DFT results

We ran r2SCAN on MoSnS2Te2 (C2) and found that its cell volume per atom is 37 A^3/atom. When NbCo4Al (F-43m) (+1.5% uniaxial strain along [001]) is calculated with HSE06, the density of electronic states g(E) within roughly 0.2 eV on either side of the Fermi level is 0.552 states/eV per atom, the energy relative to the unstrained structure is 1.595 meV/atom and the uniaxial stress (tension positive) is 2.999 GPa. We ran PBEsol on CoFeWSi (F4̄3m) (fixed NbFeCoSi cell) and found that its density of electronic states g(E) within roughly 0.2 eV on either side of the Fermi level is 0.999 states/eV per atom, its mean carrier speed at the Fermi energy is 2.378 10⁵ m/s, its spin polarization near the Fermi level is -18.63 % and its max. atomic spin moment ms is 1.292 Bohr magnetons. When Au₄Al₃Ca (P4/mmm) is calculated with HSE06, the calculated Eg is 0.0 eV. When Zr₂NS (P6₃/mmc) is calculated with r2SCAN, the ρ is 6.326 g/cm³, the mean nearest-neighbour distance is 2.384 angstrom, the lattice constant a is 3.407 angstrom, the c lattice constant is 11.93 angstrom and the N-site bond length averaged over the 6 nearest neighbours is 2.284 angstrom. We ran HSE06 on CdCaOTe (P6₃mc) (remark: without LO-TO splitting) and found that its highest phonon wavenumber at q = 0 (without LO–TO splitting) is 530 1/cm. When CuNiY₂ (Amm2) is calculated with PBEsol, the density of electronic states g(E) within roughly 0.2 eV on either side of the Fermi level is 0.685 states/eV per atom, the mean carrier speed at the Fermi energy is 3.957 10⁵ m/s, the G_VRH is 26.43 GPa, the Young's modulus (Voigt–Reuss–Hill average) is 71.38 GPa, the polarization-averaged intraband plasma energy is 3.899 eV and the ρ0λ averaged over transport directions is 14.87 10⁻¹⁶ Ω m². We ran r2SCAN+D3(BJ) on SnPdTe₄ (C2/m) and found that its Te-site bond length averaged over the 3 nearest neighbours is 2.826 angstrom. We ran HSE06 on Sc2PtGa3 (P3m1) and found that its bulk modulus B is 98 GPa. When Ag₃Cu (Pm3̄m) is calculated with PET-OMAD-S (machine-learned potential), the cell volume per atom is 15 A^3/atom. When IrTiGe (P6̄m2) (under uniaxial strain of -0.75% in the [0001] direction) is calculated with r2SCAN (remark: without LO-TO splitting), the highest phonon wavenumber at q = 0 (without LO–TO splitting) is 260 1/cm. We ran r2SCAN on SnCd₂GeAs₄ (I4̄2m) and found that its density of electronic states g(E) within roughly 0.2 eV on either side of the Fermi level is 0.065 states/eV per atom. We ran PBEsol on Cu₂S (P4₃2₁2) and found that its lattice constant a is 4.039 angstrom, its c lattice constant is 10.37 angstrom, its ρ is 6.248 g/cm³ and its mean nearest-neighbour distance is 2.263 angstrom. Measurements on it find a = 3.996, c = 11.287 Å (diffraction) and a density of 5.93 g/cm³ (tetragonal, quenched high-pressure form, specific gravity). We ran TPSSh on MgCaSbH (P4/nmm) (fixed CaMgBiH cell) and found that its calculated Eg is 0.9 eV. We ran PBEsol on LaBaNO (R3m) and found that its hole eff. mass (directional harmonic avg.) is 1.068 mₑ, its C11 is 140.3 GPa, its C12 is 89.16 GPa, its C13 is 61.09 GPa, its C33 is 157.3 GPa and its C44 is -4.24 GPa. We ran WC on ZrRuTe (F-43m) (+1.6% uniaxial strain along [111]) and found that its calculated Eg is 1.0 eV. When SrGe₂Br₆ (C2/m) is calculated with HSE06, the calculated minimum direct band gap is 3.452 eV. We ran SG4 on ordered MoAs₀.₅P₀.₅ (Pmn2₁) and found that its density of electronic states g(E) within roughly 0.2 eV on either side of the Fermi level is 0.527 states/eV per atom. We ran r2SCAN+D3(BJ) on GeCl₄ (C2/c) (external pressure of 3 GPa) and found that its lattice constant a is 10.91 angstrom, its b-axis length is 4.932 angstrom, its c lattice constant is 9.771 angstrom, its ρ is 3.030 g/cm³, its mean nearest-neighbour distance is 2.107 angstrom and its Ge-site bond length averaged over the 4 nearest neighbours is 2.108 angstrom. We ran PBE0 on AlIn₃Mg₂O₈ (R3̄m) (fixed Cd₂In₃AlO₈ cell) and found that its calculated Eg is 4.0 eV. When RhRb₃H₆ (Fm3̄m) (under uniaxial strain of -1.6% in the [110] direction) is calculated with r2SCAN, the static εr is 7. We ran r2SCAN on Sc6Ru2Li3Ag (I4mm) and found that its cell volume per atom is 19 A^3/atom. When PdCsRbC₂ (P3m1) is calculated with HSE06, the cell volume per atom is 28 A^3/atom. When Be₃HgS₃Se (R3m) (under uniaxial strain of +1% in the [112̄0] direction) is calculated with r2SCAN, the static εr is 10.